Simulation summary

Heusler Pd2HfAl by PET-OMATPES (a learned potential that was trained on r2SCAN), at its own relaxed structure and not DFT's → volume 16.2 Å³ per atom
Mn4Nb2O9 (space group P-3c1, No. 165) by revPBE+D3 (remark: D3 may have made this false) → volume 11.6 Å³ per atom [lab value: volume = 10.96 Å³/atom (diffraction)]
Tm2ZnS4 (space group Pnma) by B3LYP → volume 24.0 Å³ per atom [lab value: volume = 23.21 Å³/atom (diffraction)]
Dy2O3 (space group Ia-3, No. 206) by DFT (PBEsol) → volume 14.7 Å³ per atom [lab value: volume = 15.01 Å³/atom (diffraction)]
alpha-Bi2Mo3O12 by revTPSS → volume 14.1 Å³ per atom [lab value: volume = 13.99 Å³/atom (diffraction)]
AlB2-type LuB2 (space group P6/mmm, No. 191) by r2SCAN meta-GGA → volume 11.2 Å³ per atom [lab value: volume = 11.26 Å³/atom (diffraction)]
iridarsenite (IrAs2) by r2SCAN+D4 → volume 17.5 Å³ per atom [lab value: volume = 17.34 Å³/atom (diffraction)]
Th3N4 (space group R-3m) by PET-OMATPES (a learned potential that was trained on r2SCAN), at its own relaxed structure and not DFT's → volume 17.0 Å³ per atom [lab value: volume = 16.94 Å³/atom (diffraction)]
CsSbS2 (space group P21/c, No. 14) by r2SCAN meta-GGA → volume 33.7 Å³ per atom [lab value: volume = 32.64 Å³/atom (diffraction)]
SmPO4 (space group P21/c) by r2SCAN+D4 → volume 11.8 Å³ per atom [lab value: volume = 11.85 Å³/atom (diffraction)]
SrO2 (space group I4/mmm, No. 139) by B3LYP → volume 14.4 Å³ per atom [lab value: volume = 13.76 Å³/atom (diffraction)]
PbCl2-type SnCl2 by vdW-DF3-opt2 → volume 25.7 Å³ per atom [lab value: volume = 26.49 Å³/atom (diffraction)]
monoclinic Ga2Se3 by LAK → volume 26.4 Å³ per atom [lab value: volume = 24.56 Å³/atom (diffraction)]
Pb4V2O4(Se2O5)(SeO3)4 (space group Fdd2) by rev-vdW-DF2 → volume 15.1 Å³ per atom [lab value: volume = 15.07 Å³/atom (296 K, diffraction)]
BaHgSe2 (space group Pmc21, No. 26) by SCAN → volume 31.6 Å³ per atom [lab value: volume = 30.76 Å³/atom (153 K, diffraction)]
Ba8Sn4S15 (space group Pca21, No. 29) by r2SCAN+D4 → volume 29.1 Å³ per atom